Benchmark for Rb2In2Sb3 (P21/c)

Volume: calculated: r2SCAN+rVV10 36.6 Å³/atom | measured: 36.50 Å³/atom (293 K, diffraction)